Computed values

Zr2CrAg [P4/mmm], biaxially strained by -1% in the (001) plane by DFT-r2SCAN => calculated band-gap energy 0.00 eV
stannite-type Cu2ZnGeSe4, 2 GPa by DFT (LDA) => volume per atom 20.4 Å^3/atom; vs experiment: Cu2ZnGeSe4 (I-42m) at ambient pressure: volume 21.73 Å³/atom (diffraction)